crystal	symmetry	case	method	remark	result	measured
SnGe5	Imm2	under biaxial strain of +4.5% in the (010) plane	PET-MAD-S 1.6 (machine-learned potential)	-	atomic volume 26.6 Å³/atom	-
Ag2PdMg4	R-3m	-	r²SCAN+SOC	-	formation energy -0.30 eV per atom	-
CdAgLaP2	P3m1	-	PBEsol	-	C13 51.93 GPa; C33 130.0 GPa; C44 28.27 GPa; Poisson's ratio (Voigt–Reuss–Hill average) 0.296; longitudinal sound speed in the polycrystalline material 4.560 km/s; transverse elastic wave velocity in the polycrystal 2.453 km/s	-
Cu4ScMg	F-43m	+1% strain applied along the [111] axis	r2SCAN	-	electronic density of states near the Fermi level (within about 0.2 eV) 0.490 states/eV per atom; E_strain 0.822 meV atom⁻¹; uniaxial stress σ (positive in tension) 1.783 GPa	-
Zn2CdSTe2	I-4m2	-	r2SCAN	-	formation energy -0.63 eV per atom	-
NiSc	Pm-3m	-	r²SCAN+rVV10	-	electronic density of states near the Fermi level (within about 0.2 eV) 0.614 states/eV per atom; average Fermi velocity 6.556 10⁵ m/s; intraband plasma frequency ω_p (isotropic average) 6.626 eV; ρ_0λ averaged over transport directions 7.135 10⁻¹⁶ Ω m²	-
SnNiTi	P6_3/mmc	-	HSE06	-	electronic density of states near the Fermi level (within about 0.2 eV) 0.648 states/eV per atom	-
WZnN2	P6_3/mmc	-	PBEsol on HSE06 bands with spin–orbit coupling	-	hole mobility in the ab plane at room temperature 77.32 cm² V⁻¹ s⁻¹; hole mobility parallel to c at room temperature 76.17 cm² V⁻¹ s⁻¹; ⟨μ_h⟩ in the strained plane (300 K) 76.74 cm² V⁻¹ s⁻¹; hole drift mobility perpendicular to the plane of strain (T = 300 K) 77.32 cm² V⁻¹ s⁻¹	-
ZnCa2Ba	P4/mmm	-	r2SCAN	-	electronic density of states near the Fermi level (within about 0.2 eV) 1.004 states/eV per atom; average Fermi velocity 3.060 10⁵ m/s; intraband plasma frequency ω_p (isotropic average) 3.388 eV; in-plane Drude plasma frequency 3.530 eV; unscreened plasma frequency along c 3.083 eV; ρ_0λ averaged over transport directions 20.01 10⁻¹⁶ Ω m²	-
Mg2SiO4	Cmc2_1	under biaxial strain of +2.4% in the (001) plane	r2SCAN	-	maximum first-shell Mg–neighbour separation r_max 2.128 Å; perpendicular strain ε_⊥ along the (001) normal -1.195 %	-
MgCdSTe	Pmm2	-4.5% biaxial strain in the (001) plane	PET-MAD-S 1.6+D3(BJ) (machine-learned potential)	-	atomic volume 27.4 Å³/atom	-
1:2 ordered perovskite Ta2CaBa3O9	-	-	r2SCAN	-	formation energy -3.34 eV per atom	-
RhMo3	Pm-3n	-	PBEsol	-	bulk modulus B 285 GPa	-
AgLiCsCl2I	P2_1	-	PBEsol	-	bulk modulus B 9 GPa	-
Mg2Ba2Se3S	Pmm2	-	PBEsol	-	static dielectric constant 14.2	-
Be4Na4As3P	I4mm	-	r²SCAN-L	-	atomic volume 16.7 Å³/atom	-
Ga3Al5As8	P3m1	-	PET-MAD-S 1.6 (machine-learned potential)	-	average κ_L at room temperature 36.12 W/m·K; κ_ph(300 K) perpendicular to the c axis 42.33 W/m·K; lattice contribution to the c-axis thermal conductivity at room temperature 23.72 W/m·K; κ_l,avg (300 K, no isotope scattering) 36.64 W/m·K	-
CsRbNa2Zr2O6	Amm2	-	PBEsol	-	atomic volume 17.0 Å³/atom	-
ZnCd3S2Te2	P3m1	external pressure of 1.5 GPa	r2SCAN	-	computed VBM–CBM gap 0.57 eV	-
AlLiRb2F6	P-3m1	under biaxial strain of -1% in the (11-20) plane	MGGAC	-	computed direct gap E_g,dir 8.669 eV	-
Pt	I4/mmm	-	r2SCAN	-	atomic volume 15.5 Å³/atom	Pt (Fm-3m): volume 15.08 Å³/atom (diffraction)
KTe	Pbam	under biaxial strain of -2.4% in the (001) plane	SOGGA11	-	computed VBM–CBM gap 0.98 eV	-
Zn2Cd2S3Te	R3m	under biaxial strain of -3% in the (0001) plane	r2SCAN	without LO-TO splitting	highest phonon wavenumber at q = 0 (without LO–TO splitting) 339 1/cm	-
Ga2In2STe3	P3m1	biaxially strained by +3% in the (0001) plane, cell otherwise fixed	r²SCAN+D3(BJ)	-	lowest optical phonon frequency at Γ (imaginary shown as negative) 14.99 1/cm	-